formula  symmetry  system  measured  method  remark  result
C$_{24}$H$_{18}$NPS  P-1  at p = 2 GPa  -  HSE06+D3(BJ)  -  calculated minimum direct band gap 3.602 eV; harmonic average of the effective mass of holes over crystal directions 3.648 m0
monoclinic gallium(III) sulfide  -  -  -  r²SCAN  -  m$_e$* 0.28 m0
rutile-type ruthenium dioxide  -  -  -  PBEsol+DMFT  -  largest lasting magnetic moment of any d shell in the paramagnetic regime 0.690 μ_B; largest instantaneous d-shell magnetic moment 1.676 μ_B; mass enhancement m*/m 1.692
AtHg  Fm-3m  -  -  PBEsol  doubtful: the cell is unstable against strain in DFT  single-crystal elastic constant C11 20.84 GPa; single-crystal elastic constant C12 37.75 GPa; single-crystal elastic constant C44 3.84 GPa
CsCl-type iron monoaluminide  -  +1.6% biaxial strain in (111), no Poisson relaxation  unstrained FeAl (Pm-3m): band gap = 0 eV (metallic, no gap)  HSE06  -  calculated band-gap energy 0.00 eV
CaFeO$_6$Sb$_2$  R3  -  -  OFR2  -  largest single-site spin moment (m$_{max}$) 3.602 μ_B
SiSe$_2$ (silicon diselenide)  P-3m1  +2.25% biaxial strain in (0001), no Poisson relaxation  unstrained SiSe2 (phase not stated): band gap = 2.4 eV  LDA  -  calculated band-gap energy 0.33 eV
ScTiCu  P-62m  -  -  r2SCAN+rVV10  -  net magnetization 0.36 μB per atom
InSiTe$_3$  P-31m  -  -  r2SCAN+D3(BJ)  -  calculated minimum direct band gap 0.956 eV
BaAl$_2$O$_4$ (barium aluminate)  P6$_3$22  +2.4% biaxial strain in (0001), no Poisson relaxation  -  PBEsol  doubtful  harmonic average of the effective mass of holes over crystal directions 2.825 m0
NaNiO2  P2/c  on the lattice of NaMnO2  unstrained NaNiO2 (monoclinic Jahn-Teller distorted layered structure, C2/m): ordered moment = 1 μB (powder, for Ni, neutron diffraction)  HSE06  -  largest single-site spin moment (m$_{max}$) 0.934 μ_B
S$_2$Se$_2$SnZr  -  atomically thin sheet  -  PBEsol  without LO-TO splitting  highest phonon wavenumber at q = 0 (without LO–TO splitting) 318 cm^-1
AgScSe$_4$Si  I-4  -  -  PET-OMAD-S (machine-learned potential)  -  single-crystal elastic constant C44 9.76 GPa; isotropic Poisson ratio (VRH) 0.363; aggregate compressional wave velocity V$_P$ 3.198 km s⁻¹; transverse sound velocity v$_t$ of the polycrystalline aggregate 1.482 km s⁻¹; Debye temperature Θ$_D$ from the average sound velocity 170.5 K
Cu$_3$FeTa$_4$  P4/mmm  -  -  HSE06  without LO-TO splitting  highest phonon wavenumber at q = 0 (without LO–TO splitting) 209 cm^-1
Fe$_8$ZnZr$_3$  R3m  AFM stacking of FM (11-20) layers  -  PBEsol  -  density 8.424 g/cm3; average nearest-neighbour interatomic distance 2.496 Å
C$_{24}$H$_{18}$N$_6$  P-1  at p = 1 GPa  C24H18N6 (P-1): a = 6.899, b = 8.655, c = 9.67 Å (single crystal, 298 K, single-crystal X-ray diffraction, on the paper's own axes)  r2SCAN+D3(BJ)  -  lattice parameter a 6.542 Å; b 8.233 Å; density 1.496 g/cm3; average nearest-neighbour interatomic distance 1.154 Å; shortest bond length from C to its first coordination sphere 1.080 Å; largest C–ligand distance in the first coordination shell 1.489 Å